{"compound": "ordered HgSe0.8Te0.2(100)", "space_group": "I-4m2", "system": "6.6 Å thick layer", "method": "HSE06", "calculated direct gap Eg,dir [eV]": 1.258}
{"compound": "SrAlSnH(11-20)", "space_group": "P3m1", "system": "6.7 Å thick layer", "method": "PBEsol", "remark": "doubtful: the gap is so narrow that the bands may be crossed or inverted", "calculated direct gap Eg,dir [eV]": 0.563}
{"compound": "BaSnO2", "space_group": "P21/c", "system": "(010) surface, 16.4 Å film", "method": "HSE06@PBE", "calculated direct gap Eg,dir [eV]": 2.564}
{"compound": "3R-WS2", "space_group": "R3m", "method": "PBE", "calculated direct gap Eg,dir [eV]": 1.932, "experimental value": "smallest direct gap = 2.06 eV (3R, 77 K, A exciton transition energy, exciton binding not added)"}
{"compound": "hexagonal gallium mononitride", "method": "HSE06@PBE", "calculated direct gap Eg,dir [eV]": 2.927, "experimental value": "band gap = 3.44 eV (2H, direct)"}
{"compound": "silver orthothiophosphate(100)", "space_group": "Pmn21", "system": "7.5 Å thick layer", "method": "PBE0@PBE", "calculated direct gap Eg,dir [eV]": 3.982, "experimental value": "bulk Ag3PS4 (Pmn21): band gap = 2.43 eV (powder, diffuse reflectance)"}
{"compound": "GeHfO4", "space_group": "P63mc", "method": "HSE06@PBE", "calculated direct gap Eg,dir [eV]": 6.268}
{"compound": "Pb2SnSe3", "space_group": "I4/mmm", "method": "HSE06", "calculated direct gap Eg,dir [eV]": 0.311, "experimental value": "Pb2SnSe3 (alloy, Fm-3m): band gap = 0.1 eV (film, doped, 2 K, infrared Landau-level magneto-spectroscopy)"}
{"compound": "ordered Sc0.75In0.25N(11-20)", "space_group": "R-3m", "system": "8.1 Å thick layer", "method": "LDA", "calculated direct gap Eg,dir [eV]": 0.535}
{"compound": "WMoTe4", "space_group": "Pmmn", "system": "sheet, 2 layers", "method": "PBE", "calculated direct gap Eg,dir [eV]": 1.008}
{"compound": "hafnium(IV) oxide", "space_group": "Pca21", "method": "HSE06@PBE", "calculated direct gap Eg,dir [eV]": 6.584, "experimental value": "HfO2 (phase not stated): smallest direct gap = 5.9 eV"}
{"compound": "Al5PAs4", "space_group": "I-4", "system": "(100) surface, 17.8 Å film", "method": "HSE06@PBE", "calculated direct gap Eg,dir [eV]": 1.069}